Simulation summary

We ran MACE-MPA-0 (machine-learned potential) on AgPdSn2 (P-3m1) and found that its volume is 22 Å³/atom. We ran PET-MAD-S 1.6 (machine-learned potential) on ordered AlP₀.₅As₀.₅ (P4̄m2, tetragonal) and found that its volume is 22 Å³/atom. We ran PET-OMat-S+D3(BJ) (machine-learned potential) on SnO2 (P-3m1) and found that its volume is 14 Å³/atom. In experiments on SnO2 (P42/mnm), the volume is 11.92 Å³/atom (diffraction). We ran PBEsol on Ca₂PI (R3̄m, rhombohedral) (under biaxial strain of -0.8% in the (112̄0) plane) and found that its volume is 28 Å³/atom. Experiment gives unstrained Ca2PI (R-3m) a volume of 29.75 Å³/atom (diffraction).